DFT results

1. BiCuSBr2 in #63: r²SCAN+rVV10 formation energy per atom -0.53 eV atom⁻¹
2. Ta2NiP in #62: r2SCAN bulk modulus 249 GPa, shear modulus G 130 GPa, Young's modulus of elasticity 333 GPa
3. Li2TcCl6 in #12: r²SCAN+rVV10 formation energy per atom -1.39 eV atom⁻¹
4. KRh2SbO6 in #148, temperature: 300: Boltzmann equation in PET-MAD, on a structure that the potential relaxed and DFT didn't average κL at 300 K (MLIP, BTE) 10.25 W/(m K), lattice contribution to the thermal conductivity at 300 K, maximum over all directions (Boltzmann transport, machine-learnt potential) 14.90 W/(m K), phonon thermal conductivity κph in the direction where it is lowest, from the Boltzmann equation with an ML potential at 300 K 0.96 W/(m K), ratio of κL along the most conductive direction to that along the least conductive at 300 K (Boltzmann transport, ML interatomic potential) 15.54, average isotopically pure lattice thermal conductivity at 300 K (BTE, machine-learning potential) 10.33 W/(m K), phonon ⟨Γ/ω⟩ at 300 K (MLIP, BTE) 1.1 %
5. CsSnBrCl2 in #127: HSE06 theoretical band gap 1.15 eV; vs measured: CsSnBrCl2 (alloy, Pm-3m): band gap = 2.42 eV (diffuse reflectance)
6. Cr4Ti4N7 in #123: r2SCAN theoretical band gap 0.00 eV
7. ScCuSn in #186: optB86b-vdW formation energy per atom -0.58 eV atom⁻¹
8. B2 ScPt in Pm-3m, no spin: r2SCAN mean atomic volume 17.7 Å3/atom; vs measured: ScPt (Pm-3m): volume = 17.48 Å³/atom (diffraction)